Calculated properties

SnGeO4 [P-421m], (100) surface, 9.2 Å film
functional: PBEsol
EA: 6.3 eV

SnSi2 [I41/amd], (110) surface, 3.5 Å film
functional: LDA
mean nearest-neighbour (NN) spacing: 2.419 Å
distance between the top and bottom atomic planes of the slab: 1.967 Å
smallest interatomic separation: 2.330 Å

W2Re [Fmmm], (001) surface, 13.3 Å thick
functional: PBEsol
density of states within about 0.2 eV of the Fermi energy: 0.936 states/eV per atom

B3 AlAs, (110) surface, 10.0 Å thick
functional: PBEsol
mean nearest-neighbour (NN) spacing: 2.443 Å
distance between the top and bottom atomic planes of the slab: 8.481 Å
smallest interatomic separation: 2.423 Å

VOCl, nanosheet
functional: PBEsol
cell parameter a: 3.284 Å
unit-cell parameter b: 3.847 Å
separation of the outermost nuclei along the surface normal: 4.975 Å

TiTaWMo [Cmm2], (010) surface, 6.8 Å thick
functional: LDA
WF: 5.0 eV

GaAl2BAs4 [Cm], neutral point defect V_{Al} (site 1 of 2), 32-site supercell, all Δμ = 0 relative to the elemental phases
functional: PBEsol
remark: doubtful
E_form: 2.5 eV

ScAl2As3 [P-6m2], neutral Sc vacancy, 24-atom cell, from the pure elements
functional: PBE
remark: doubtful: it includes the strain energy of another functional's geometry
E_form: 3.4 eV

pyrite-type PtSb2, point defect Sn_{Sb}, substitution level 1/16
functional: PBE
ΔE_sub: 0.2 eV

TaNbO5 [Pmn2_1], (100) surface, 9.6 Å thick
functional: SevenNet-l3i5 (machine-learned potential)
surface energy per unit area: 0.7 J m⁻²

Hg4SeSTe2 [Pm]
functional: revPBE
remark: doubtful: it includes the strain energy of another functional's geometry
energy relative to the composition-weighted average of Hg2SeTe and Hg2STe in their P3m1 forms: -0.277 meV per atom

α-YC2, (100) surface, 5.4 Å thick
functional: PET-OMat-S (machine-learned potential)
surface energy per unit area: 1.2 J m⁻²

MgO, thin film exposing the (0001) face, roughly 11 Å in thickness, outermost Mg sites occupied by Zn
functional: HSE06@PBE
EA: 3.6 eV

hcp Mg
functional: LDA
atomic volume: 22 Å³/atom
lab value: volume 23.24 Å³/atom (diffraction)

WSiC2 [P6_3mc]
functional: PBE
ΔEf: 0.3 eV/atom

γ-GaSe, nanosheet, 3-layer-thick film
functional: r2SCAN+D4
EA: 3.7 eV
lab value: GaSe (phase not stated): electron affinity 3.35 eV

Y2ScAlO6 [P-6m2], (11-20) surface, 5.3 Å thick
functional: LAK
ionisation energy: 5.1 eV

ScAgSn [P31m], neutral point defect V_{Sc}, 27-site supercell, all Δμ = 0 relative to the elemental phases
functional: PBEsol
E_form: 2.7 eV

GaSb, (110) film, about 9 Å thick, with As for the outermost Sb
functional: PBEsol
ionisation energy: 4.8 eV

LuNi2B2C [I4/mmm], (100) surface, 5.1 Å thick
functional: PBE
density of states within about 0.2 eV of the Fermi energy: 0.522 states/eV per atom

TiMoSi4 [F222], (110) surface, 6.1 Å thick
functional: PW91
remark: doubtful: it includes the strain energy of another functional's geometry
surface energy per unit area: 2.3 J m⁻²

LaMnSi2 [Cmcm], (001) surface, 4.0 Å thick
functional: PBEsol
surface energy per unit area: 1.6 J m⁻²

galena (PbS)
functional: PBE
ΔEf: -0.5 eV/atom
lab value: formation enthalpy -100.4 kJ/mol, or -0.5203 eV/atom (298 K)

ordered Hf0.5Zr0.5O2 [Pmmn], (010) surface, 3.6 Å thick
functional: PBEsol
mean nearest-neighbour (NN) spacing: 1.979 Å
distance between the top and bottom atomic planes of the slab: 1.901 Å
smallest interatomic separation: 1.969 Å

high-temperature clinoenstatite (MgSiO3) [C2/c], N substituting for O (3-fold site), 8.33% N
functional: LDA
total magnetic moment per cell: 1 Bohr magnetons
largest on-site spin moment: 0.818 Bohr magnetons

ordered PbSe0.5Te0.5 [Pmc2_1], (110) surface, 15.9 Å thick
functional: MACE-MPA-0 (machine-learned potential)
surface energy per unit area: 0.1 J m⁻²

ordered MoS0.5Se1.5 [Cm], nanosheet, 2-layer-thick film
functional: r2SCAN+rVV10
remark: doubtful
ionisation energy: 5.0 eV

In6TeSSe4 [Cm], sheet, 2 layers
functional: PBEsol+D3(BJ)
remark: doubtful
ionisation energy: 5.2 eV

Si6C5Ge [P31m]
functional: HSE06
calculated max. energy gap near EF: 2.314 eV
calculated ε(lowest unoccupied) − ε(highest occupied): 2.314 eV

ordered Mg0.25Zn0.75O [Cm], (010) surface, 4.9 Å thick
functional: PBEsol
surface energy per unit area: 1.2 J m⁻²

LiScS2 [R-3m], (11-20) surface, 5.5 Å thick
functional: PBE
surface energy per unit area: 1.0 J m⁻²

TiGe3O8 [P2]
functional: rigid-ion Morse (force field)
energy relative to the composition-weighted average of GeO2 and TiO2 in their Pbcn forms: 6.103 meV per atom